DFT results

MgNb<sub>2</sub>Ru<sub>3</sub> (space group No. 123); r2SCAN+rVV10 (remark: doubtful: the average over energy may be far from the value at the Fermi level itself, and can even change the other way); electronic DOS in a window of about ±0.2 eV centered on the Fermi energy 0.379 states/eV per atom
AlRhH6 (space group R-3m); DFT-r2SCAN; calculated density 4.207 g/cc; ⟨d<sub>NN</sub>⟩ 1.695 Å; a-axis lattice constant 4.031 Å; c lattice constant 11.44 Å; average Al-site bond length (12 nearest neighbors) 2.220 Å
AgAlSe2 (space group P-4m2); PBEsol+D3(BJ); calculated lowest direct bandgap 0.668 eV [experiment: AgAlSe2 (chalcopyrite, I-42d): band gap 2.55 eV]
BeZn<sub>2</sub>STe<sub>2</sub> (space group No. 186), -3% biaxial strain in the (11-20) plane; PET-OMAD-S (machine-learned potential) (remark: without LO-TO splitting); highest phonon wavenumber at q = 0 (without LO–TO splitting) 596 1/cm
In<sub>2</sub>Al<sub>3</sub>As<sub>3</sub>Bi<sub>2</sub> (space group No. 44), on the lattice of In2Al3As3Sb2; DFT-r2SCAN (remark: without LO-TO splitting); highest phonon wavenumber at q = 0 (without LO–TO splitting) 352 1/cm
Cu2ZrSe3 (space group C2/m); MS-PBEl; calculated band gap E<sub>g</sub> 0.48 eV
Hg2Zn4S5Se (space group R3m), -1% biaxial strain in the (0001) plane; DFT-PBEsol; lowest zone-centre optic mode frequency (negative when imaginary) 21.59 1/cm
antifluorite K<sub>2</sub>Te, +4.5% uniaxial strain along [001]; PET-MAD-S 1.6 (machine-learned potential); cell volume per atom 46.1 Å³ per atom [experiment: unstrained K2Te (Fm-3m): volume 45.15 Å³/atom (diffraction)]
Sc<sub>2</sub>ZrNbGe<sub>2</sub> (space group No. 115); MVS; electronic DOS in a window of about ±0.2 eV centered on the Fermi energy 0.699 states/eV per atom
CrB<sub>4</sub> (space group No. 71), +1.6% biaxial strain in the (001) plane, other dimensions held; DFT-HSE06 (remark: without LO-TO splitting); highest phonon wavenumber at q = 0 (without LO–TO splitting) 978 1/cm
Ca<sub>2</sub>AgIn (space group No. 123); rev-vdW-DF2; electronic DOS in a window of about ±0.2 eV centered on the Fermi energy 0.668 states/eV per atom
Sr<sub>2</sub>PbO<sub>4</sub> (space group No. 11), at 4 GPa; DFT-r2SCAN; a-axis lattice constant 6.194 Å; unit-cell edge length b 5.973 Å; c lattice constant 6.905 Å; calculated density 6.143 g/cc; ⟨d<sub>NN</sub>⟩ 2.151 Å; average Pb-site bond length (4 nearest neighbors) 2.055 Å
In<sub>2</sub>O<sub>3</sub> (space group No. 194), at 6 GPa; DFT-r2SCAN; lowest zone-centre optic mode frequency (negative when imaginary) 69.40 1/cm
CuZr<sub>2</sub> (space group No. 12), at 7.5 GPa; optPBE-vdW; electronic DOS in a window of about ±0.2 eV centered on the Fermi energy 0.970 states/eV per atom
Cs<sub>3</sub>LaIn<sub>2</sub>S<sub>6</sub> (space group No. 8); DFT-PBEsol; VRH shear modulus G 18.51 GPa; E<sub>Hill</sub> 48.43 GPa; Poisson's ratio (Hill) 0.308; polycrystalline P-wave velocity 3.747 km s⁻¹; S-wave velocity of the polycrystalline material 1.972 km s⁻¹
WPdPt (space group No. 63), +2.4% biaxial strain in the (100) plane; DFT (LDA); electronic DOS in a window of about ±0.2 eV centered on the Fermi energy 0.648 states/eV per atom
Sc<sub>4</sub>GaC<sub>2</sub>Sb (space group No. 187); DFT-HSE06; electronic DOS in a window of about ±0.2 eV centered on the Fermi energy 0.188 states/eV per atom
ordered Ga<sub>0.5</sub>Al<sub>1.5</sub>BP<sub>3</sub> (space group No. 156); DFT-PBEsol; lowest zone-centre optic mode frequency (negative when imaginary) 59.94 1/cm
TaNbVN3 (space group P3); SCAN+rVV10 (remark: doubtful: it includes the strain energy of another functional's geometry); formation energy per atom -1.29 eV atom⁻¹
GaAlS<sub>3</sub> (space group No. 9), +1.5% uniaxial strain along [001]; DFT-r2SCAN; lowest zone-centre optic mode frequency (negative when imaginary) 83.43 1/cm; direction-averaged optical dielectric constant 4.938; directionally averaged long-wavelength refractive index 2.222
TaSnS<sub>3</sub>Te (space group No. 156); rVV10; electronic DOS in a window of about ±0.2 eV centered on the Fermi energy 0.734 states/eV per atom
W<sub>2</sub>RuCuAl<sub>8</sub> (space group No. 149); DFT-r2SCAN; calculated density 7.069 g/cc; ⟨d<sub>NN</sub>⟩ 2.694 Å; a-axis lattice constant 4.821 Å; c lattice constant 8.733 Å; average Ru-site bond length (12 nearest neighbors) 2.744 Å
AuGeAs (space group No. 160), on the lattice of AuSiAs; DFT-HSE06; calculated band gap E<sub>g</sub> 0.88 eV
alpha-Bi<sub>2</sub>Se<sub>3</sub>, +1.2% uniaxial strain along [11-20]; rVV10 (remark: without LO-TO splitting); highest phonon wavenumber at q = 0 (without LO–TO splitting) 168 1/cm [experiment: unstrained Bi2Se3 (R-3m): highest zone-centre phonon 173 cm⁻¹ (Raman)]